DFT results

crystal, space group, case, functional, remark, result, lab value
cubic Cu6Zn2N, Fm-3m, -, HISS, -, theoretical energy band gap 0.00 eV, -
tetragonal In3Al2As5, I-4m2, -, PET-OMAD-S (machine-learned potential), -, average volume per atom 26.0 Å³ per atom, -
monoclinic Y4In2O9, Cm, -, WC, doubtful: it includes the strain energy of another functional's geometry, formation energy -3.07 eV/atom, -
stannite-type copper manganese tin selenide, -, +1% equibiaxial strain in (001), DFT-LDA, -, DOS near EF (about ±0.2 eV) 0.121 states/eV per atom; spin polarisation in the vicinity of the Fermi level 19.63 %; largest atomic spin magnetic moment 4.575 μB, -
rhombohedral Bi, R-3m, +0.8% biaxial strain in the (11-20) plane, HSE12, -, average volume per atom 36.5 Å³ per atom, unstrained Bi (R-3m): volume = 35.38 Å³/atom (diffraction)
tetragonal Na3LiTe2, P-4m2, -, DFT (PBEsol), -, average volume per atom 29.6 Å³ per atom, -
tetragonal La3LuLi4O4, I4mm, keeping the La3LuAg4O4 lattice, r2SCAN meta-GGA, -, average nearest-neighbour interatomic distance 2.458 Å; mean Li-site bond distance (CN = 5) 2.966 Å, -
triclinic SrPtSe6, P-1, -, PBEsol+SOC, doubtful: it includes the strain energy of another functional's geometry, formation energy -0.48 eV/atom, -
tetragonal BeSiP2, I-42d, -, DFT (PBEsol), -, average volume per atom 16.5 Å³ per atom, -
orthorhombic MgGe2O5, Cmcm, -, HSE06 hybrid DFT, -, theoretical lowest direct bandgap 4.566 eV, -
orthorhombic Mg3CdO4, Pmmm, "+1.5% strain along [100], no Poisson relaxation", PBEsol+D3, -, strain energy Es 1.959 meV atom⁻¹; uniaxial tensile stress (negative in compression) 4.061 GPa, -
hexagonal Ti3Ir2CoAl3, P-62m, -, HSE06 hybrid DFT, -, theoretical energy band gap 0.00 eV, -
monoclinic HfVSe2Te2, P2/m, -, HSE06+D3(BJ), -, total magnetic moment per atom 0.24 μB/atom, -
orthorhombic MgHg2Be2S5, Imm2, -, DFT (PBEsol), doubtful, "direction-averaged optical dielectric constant 7.047; n_avg (long-wavelength limit, mean over directions) 2.655", -
monoclinic K2ThI5Br, Cm, -, r2SCAN+D3(BJ), doubtful: the cell and its end members may not have kept one structure, formation energy referenced to the P-31m phases of K2ThI6 and K2ThBr6 0.537 meV atom⁻¹, -
triclinic GaPOTeSe2, P1, -, r2SCAN meta-GGA, -, theoretical density 4.263 g/cm³; average nearest-neighbour interatomic distance 1.987 Å; a 5.469 Å; lattice constant b 5.894 Å; lattice parameter c 6.217 Å; average distance from the Ga site to its first coordination shell 1.927 Å, -
trigonal B2Al4N5P, P3m1, -, r2SCAN meta-GGA, -, DOS near EF (about ±0.4 eV) 0.075 states/eV per atom, -
GeS2, P3121, -, HSE06 hybrid DFT, -, theoretical density 3.209 g/cm³; average nearest-neighbour interatomic distance 2.227 Å; a 5.913 Å; lattice parameter c 7.010 Å; mean S-site bond distance (CN = 2) 2.233 Å, "GeS2 (orthorhombic, Fdd2): density = 2.94 g/cm³ (287 K)"
orthorhombic HZO, Cmmm, -, PET-OMAD-S (machine-learned potential), -, average volume per atom 12.5 Å³ per atom, -
IBrCl2, Cm, -, AFQMC, -, cohesive energy 1.387 eV/atom, -
monoclinic ScAl3GeO8, Cm, -, r2SCAN meta-GGA, -, avg. distance from Al to its 4 NNs 1.818 Å; avg. distance from Sc to its 4 NNs 2.043 Å, -
rhombohedral ScFBrI, R3m, -, vdW-DF-C09, doubtful, hole effective mass mh* harmonically averaged over directions 0.562 m₀, -
AgGaSe2O8, C2/m, -, GAM, -, formation energy -0.71 eV/atom, -
triclinic VNi5, P-1, -, HISS, -, theoretical energy band gap 0.00 eV, -
antiperovskite La3InN, Pm-3m, -, r2SCAN meta-GGA, -, DOS near EF (about ±0.4 eV) 0.481 states/eV per atom; Voigt–Reuss–Hill shear modulus 45.71 GPa; Young's modulus E in the Hill approximation 112.6 GPa; single-crystal elastic constant C11 134.2 GPa; single-crystal elastic constant C12 37.65 GPa; single-crystal elastic constant C44 44.07 GPa, -
hexagonal CeAgGe, P6_3mc, -, r2SCAN meta-GGA, -, theoretical energy band gap 0.00 eV, -
tetragonal CdHg3Te4, I-42m, at p = 3 GPa, Stillinger-Weber (force field), without LO-TO splitting, highest optical phonon frequency at Γ 198 cm-1, -
cubic La6AlInC2, Fm-3m, -, OFR2, -, DOS near EF (about ±0.4 eV) 0.757 states/eV per atom, -
rhombohedral RbTlS, R3m, -, vdW-DF-C09, -, average volume per atom 33.3 Å³ per atom, -
pyrite-type palladium diarsenide, -, -, DFT (PBEsol), -, DOS near EF (about ±0.4 eV) 0.232 states/eV per atom; Voigt–Reuss–Hill shear modulus 57.83 GPa; Young's modulus E in the Hill approximation 151.1 GPa; single-crystal elastic constant C11 251.0 GPa; single-crystal elastic constant C12 69.20 GPa; single-crystal elastic constant C44 42.37 GPa, -
L12 Pt3In, Pm-3m, +0.75% uniaxial strain along [111], r2SCAN meta-GGA, -, DOS near EF (about ±0.2 eV) 0.733 states/eV per atom; mean Fermi speed 4.132 10⁵ m/s; strain energy Es 0.650 meV atom⁻¹; uniaxial tensile stress (negative in compression) 1.697 GPa, -
CaVO2, R-3m, -, HSE06 hybrid DFT, not the ground state, theoretical energy band gap 1.83 eV, -